DFT results

r2SCAN+U predicts that MoCrH$_{2}$Cl$_{4}$ [P4/m] has an E$_{f}$ of -0.71 eV/atom.

DFT (r2SCAN) predicts that hollandite-type MnO$_{2}$ has a total magnetic moment per atom of 0.00 Bohr magnetons per atom.

r2SCAN+rVV10 predicts that NbSiSeBr$_{7}$ [C2] has an E$_{f}$ of -0.91 eV/atom.

DFT (r2SCAN) gives OsAgO$_{3}$ [C2/m] a crystallographic density D$_{x}$ of 8.48 g/cm3, a formation energy ΔE$_{cp}$ relative to the most competing phases of 61 meV per atom and a cohesive energy (E$_{coh}$) of 4.69 eV/atom.

DFT-PBE gives Cr$_{2}$Fe$_{3}$O$_{7}$F$_{7}$ [Cm] an E$_{f}$ of -1.86 eV/atom.

r2SCAN+rVV10 gives CrBe$_{2}$O$_{4}$H [P-3m1] a ferromagnetic stabilization energy relative to the lowest competing magnetic order of -136.9 meV per magnetic atom.

r2SCAN+rVV10 gives rock-salt CsCl an occupied Cs p-band center of -5.80 eV and an energy gap from the top of the Cs p band up to the bottom of the Cl p band of 5.15 eV.

r2SCAN+rVV10 predicts that Cs2SiN2 [C2/m] has a G of 16 GPa and an elastic modulus of 40 GPa.

DFT (r2SCAN) gives BaFeC$_{2}$O$_{6}$ [R-3] a maximum local moment m$_{max}$ of 3.42 Bohr magnetons, a volume magnetization μ$_{0M}$ of 0.00 T and a ferromagnetic stabilization energy relative to the lowest competing magnetic order of -17 meV per magnetic atom.

DFT (r2SCAN) predicts that Mg$_{2}$CaSb$_{2}$ [P-3m1] has a total magnetic moment per atom of 0.00 Bohr magnetons per atom.

hybrid DFT (HSE06) predicts that HfCaN$_{2}$ [I4$_{1}$/amd] has a computed minimum direct band gap of 1.08 eV and a crystallographic density D$_{x}$ of 7.95 g/cm3.

DD-r2SCANH with spin-orbit coupling gives AlCs$_{2}$F$_{7}$ [P4/mmm] a computed band-gap energy of 7.33 eV.

DFT (r2SCAN) predicts that CuMn$_{2}$RbSb$_{2}$ [P4/nmm] has an E$_{f}$ of -0.25 eV/atom.

DFT (r2SCAN) gives ZnVO3 [I4mm] an E$_{f}$ of -2.17 eV/atom.

hybrid DFT (HSE06) gives Al$_{2}$BaO$_{4}$ [I-4] a computed band-gap energy of 5.86 eV. When Al2BaO4 (P63) is measured, the band gap is 5.8 eV (approximate).

r2SCAN+U gives Mn$_{2}$KF$_{7}$ [C2/c] a total magnetic moment per atom of 0.80 Bohr magnetons per atom.

DFT-PBE gives Au$_{3}$Yb$_{7}$ [P6$_{3}$mc] an E$_{f}$ of -0.59 eV/atom.

r2SCAN+rVV10 predicts that MnS$_{2}$ [Fd-3m] has an atomic volume of 18.2 A^3/atom. In experiments on MnS2 (Pa-3), the volume is 18.76 Å³/atom (diffraction).

DFT (r2SCAN) gives OsLaN$_{3}$ [R-3c] a G of 67 GPa and an elastic modulus of 185 GPa.

r2SCAN+U predicts that FeCoCa$_{2}$O$_{6}$ [P2$_{1}$/c] has a crystallographic density D$_{x}$ of 4.54 g/cm3 and a formation energy ΔE$_{cp}$ relative to the most competing phases of 52 meV per atom.

hybrid DFT (HSE06) gives Zn3N2 [Pn-3m] a total magnetic moment per atom of 0.00 Bohr magnetons per atom.

r2SCAN+U gives V$_{4}$LiO$_{5}$ [P-1] a maximum local moment m$_{max}$ of 2.11 Bohr magnetons, a volume magnetization μ$_{0M}$ of 0.00 T and a ferromagnetic stabilization energy relative to the lowest competing magnetic order of -263 meV per magnetic atom.

DD-r2SCANH with spin-orbit coupling gives AlBe$_{2}$CuSe$_{4}$ [Pc] a computed band-gap energy of 3.59 eV.

DFT (r2SCAN) predicts that LuLiTeSe [R3m] has a crystallographic density D$_{x}$ of 6.46 g/cm3 and a cohesive energy (E$_{coh}$) of 4.34 eV/atom.

DFT (r2SCAN) gives Ba2Eu(BO3)2 [C2/m] a crystallographic density D$_{x}$ of 5.61 g/cm3, a formation energy ΔE$_{cp}$ relative to the most competing phases of -6 meV per atom, a cohesive energy (E$_{coh}$) of 6.28 eV/atom and a N(E$_{F}$) of 0.07 per eV per atom.

DFT (r2SCAN) predicts that PtNi$_{2}$CaO$_{6}$ [C2] has a crystallographic density D$_{x}$ of 6.11 g/cm3 and a cohesive energy (E$_{coh}$) of 4.82 eV/atom.

DFT (r2SCAN) predicts that U$_{3}$O$_{6}$F [P2$_{1}$/m] has an E$_{f}$ of -3.65 eV/atom.

DFT-PBE gives Hf$_{2}$ScO$_{6}$ [P4$_{2}$/mnm] an E$_{f}$ of -3.15 eV/atom.

r2SCAN+rVV10 predicts that InHoS$_{3}$ [R32] (remark: 4f moments left out) has a total magnetic moment per atom of 0.00 Bohr magnetons per atom.

DFT (r2SCAN) predicts that Ga$_{4}$Ir$_{4}$Y$_{3}$ [Immm] has a G of 34 GPa and an elastic modulus of 95 GPa.

DFT (r2SCAN) gives Mn$_{2}$YGeSi [I4mm] a G of 60 GPa and an elastic modulus of 148 GPa.

r2SCAN+rVV10 predicts that CuPuO$_{2}$(OH)$_{4}$·2H$_{2}$O [P1] has an E$_{f}$ of -1.37 eV/atom.